Ga2SbBi (P-4m2) by r2SCAN+SOC → computed bandgap 0.00 eV
CBrN (Pmmn) by PBEsol+D3(BJ) → frequency of the lowest Γ-point optical mode (negative values denote imaginary frequencies) 52.77 1/cm
cubic tungsten dioxide (Fm-3m), +0.5% (001) biaxial strain by DFT (r2SCAN) → V/N 9.8 A^3/atom; vs expt.: unstrained WO2 (P21/c): volume 11.09 Å³/atom (diffraction)
Hf3TiC2N2 (Cmmm) by PET-OMat-S (machine-learned potential) → compression modulus 243 GPa